Within DFT (PBE), monoclinic TaLuO$_{4}$ (space group P2/c, monoclinic) (-1.5% uniaxial strain along [100]) (remark: doubtful) is found to have an average electron effective mass of 1.61 m_0.
Within SCAN, CoAg3Cu2 (space group P4mm) is found to have an average DOS within approximately ±0.2 eV of the Fermi level of 0.571 states/eV per atom, a degree of spin polarisation around E$_{F}$ of -48.81 % and a max. atomic spin moment m$_{s}$ of 1.991 μB.
trigonal Ni$_{2}$CoSi$_{6}$ (space group P-3m1, trigonal) (-1.2% uniaxial strain along [0001]) was studied in DFT (PBEsol), where its average DOS within approximately ±0.2 eV of the Fermi level equals 0.173 states/eV per atom and its uniaxial tensile stress (negative in compression) equals -3.876 GPa.
Within DFT (PBEsol), monoclinic Ge$_{5}$Sn (space group P2/m, monoclinic) (-1.2% biaxial strain in the (001) plane) is found to have a cell volume per atom of 24.4 Å^3/atom.
Within DFT (PBEsol), high quartz (SiO$_{2}$) (-0.75% uniaxial strain along [1-100]) (remark: doubtful) is found to have a hole eff. mass (directional harmonic avg.) of 2.716 m_0.
Within rev-vdW-DF2, BN (space group P-6m2) (+0.8% biaxial strain in the (0001) plane) is found to have an ε$_{zz}$ (z normal to the (0001) plane) of 0.031 %.
monoclinic AlGa$_{7}$P$_{3}$As$_{5}$ (space group Cm, monoclinic) was studied in PET-OMAD-S+D3(BJ) (machine-learned potential) (remark: without LO-TO splitting), where its highest optical phonon frequency at Γ equals 429 cm⁻¹.
monoclinic Au$_{7}$LiO$_{4}$ (space group C2/m, monoclinic) was studied in DFT (PBE), where its cell volume per atom equals 17.4 Å^3/atom.
orthorhombic NbTiSi$_{4}$ (space group Amm2, orthorhombic) was studied in PBEsol+SOC (remark: doubtful: it includes the strain energy of another functional's geometry), where its formation enthalpy equals -0.58 eV/atom.
orthorhombic NbTa$_{2}$C$_{3}$ (space group Amm2, orthorhombic) (on the lattice of Ta2NbN3) was studied in DFT (PBEsol), where its average distance from each atom to its closest neighbor equals 2.213 Å and its average distance from the C site to its 6 nearest neighbors equals 2.216 Å.
trigonal Sn$_{2}$Cu$_{2}$Ag$_{2}$Au$_{3}$ (space group P3m1, trigonal) was studied in MACE-MPA-0 (machine-learned potential), where its formation enthalpy equals -0.01 eV/atom.
Within r2SCAN+rVV10, orthorhombic AlBNSb (space group Pmm2, orthorhombic) is found to have an average DOS within approximately ±0.2 eV of the Fermi level of 0.226 states/eV per atom and a Fermi-surface average of v$_{F}$ of 7.643 10⁵ m/s.
As measured, unstrained ZnGeN2 (Pna21) has a band gap of 3.3 eV (approximate value). trigonal ZnGeN$_{2}$ (space group P3m1, trigonal) (+1.6% biaxial strain in the (10-10) plane) was studied in revPBE+D3(BJ) (remark: doubtful: the gap is so narrow that the bands may be crossed or inverted), where its calculated band gap equals 0.03 eV.
Within PBE+D2, orthorhombic NbScSi$_{2}$ (space group Amm2, orthorhombic) (remark: doubtful: it includes the strain energy of another functional's geometry) is found to have a formation enthalpy of -0.34 eV/atom.
Within DFT (PBEsol), B2 AlRu (+1.5% biaxial strain in the (001) plane) is found to have an average DOS within approximately ±0.2 eV of the Fermi level of 0.784 states/eV per atom, a Fermi-surface average of v$_{F}$ of 5.593 10⁵ m/s, an E(ε) − E(0) of 6.227 meV per atom and a half-trace of the in-plane stress tensor (compression negative) of 5.051 GPa.
Within rev-vdW-DF2, monoclinic PdPt$_{3}$Ge$_{2}$Si$_{2}$ (space group Pm, monoclinic) (-0.8% uniaxial strain along [100]) is found to have an average DOS within approximately ±0.2 eV of the Fermi level of 0.255 states/eV per atom.
Within PET-OMAD-S (machine-learned potential), HfZrTi2Si4 (space group Pm) is found to have a cell volume per atom of 15.9 Å^3/atom.
monoclinic GaAuO$_{3}$ (space group C2/c, monoclinic) was studied in WC, where its average electron effective mass equals 0.90 m_0.
orthorhombic NbZrHf$_{2}$N$_{4}$ (space group Cmmm, orthorhombic) was studied in r2SCAN meta-GGA, where its cell volume per atom equals 11.5 Å^3/atom.
Within DFT (PBE), monoclinic Ru$_{3}$CoSi$_{4}$ (space group Pm, monoclinic) (at 6 GPa) is found to have a magnetic moment of 0.06 Bohr magnetons per atom.
tetragonal Cu$_{2}$Ni$_{2}$Mn (space group I4/mmm, tetragonal) was studied in DFT (PBEsol), where its D$_{calc}$ equals 8.956 g/cm3, its average distance from each atom to its closest neighbor equals 2.465 Å, its unit-cell parameter a equals 2.504 Å, its lattice parameter c equals 17.70 Å and its average distance from the Mn site to its 12 nearest neighbors equals 2.540 Å.
Within vdW-DF, a sheet of MnCdCl4 is found to have a magnetic moment of 0.83 Bohr magnetons per atom.
rhombohedral NiTiSi$_{4}$ (space group R-3m, rhombohedral) was studied in PET-OMat-S (machine-learned potential), where its cell volume per atom equals 14.8 Å^3/atom.
Within HSE06@PBE, monoclinic Al$_{2}$Ga$_{5}$InN$_{8}$ (space group Cm, monoclinic) is found to have a calculated band gap of 2.82 eV.
In the lab, CuCsO (Cmcm) shows a volume of 25.60 Å³/atom (diffraction). Within DFT (PBE), orthorhombic CuCsO (space group Cmcm, orthorhombic) is found to have a cell volume per atom of 27.5 Å^3/atom.
Within PBE+D3, Ag2CuAl (space group P3m1) (+1.6% uniaxial strain along [11-20], other dimensions held) is found to have an average DOS within approximately ±0.2 eV of the Fermi level of 0.206 states/eV per atom.
zinc-blende SiSn was studied in GFN1-xTB (tight binding) (remark: without LO-TO splitting), where its highest optical phonon frequency at Γ equals 360 cm⁻¹.
Within r2SCAN meta-GGA, B2 AlCo (space group Pm-3m, cubic) (at 3 GPa) is found to have a cell volume per atom of 11.2 Å^3/atom.
Within DFT (PBE), orthorhombic Co$_{2}$SiGe (space group Pmc2$_{1}$, orthorhombic) is found to have an average DOS within approximately ±0.2 eV of the Fermi level of 0.695 states/eV per atom.
Within rev-vdW-DF2, orthorhombic Mo$_{3}$WTe$_{8}$ (space group Imm2, orthorhombic) is found to have a formation enthalpy of -0.21 eV/atom.
Au4C2N3F3 (space group P-62m) was studied in PBE+D3(BJ), where its formation enthalpy equals 0.55 eV/atom.
hexagonal Sc$_{2}$SeTe$_{2}$ (space group P-6m2, hexagonal) (+2% biaxial strain in the (0001) plane, other dimensions held) was studied in DFT (PBE) (remark: doubtful), where its average DOS within approximately ±0.2 eV of the Fermi level equals 0.056 states/eV per atom.